Computed values

formula; symmetry; method; volume [Å³ per atom]; experiment
Ti₃BC; R3̄m, No. 166; r2SCAN meta-GGA; 12.3; -
fluorite-type CuAl₂; -; r2SCAN meta-GGA; 15.7; CuAl2 (I4/mcm): volume 14.96 Å³/atom (diffraction)
TiOsSb; P4/nmm; r2SCAN+rVV10; 18.1; -
Pb₂SnF₆; Fmm2, No. 42; r2SCAN meta-GGA; 17.4; -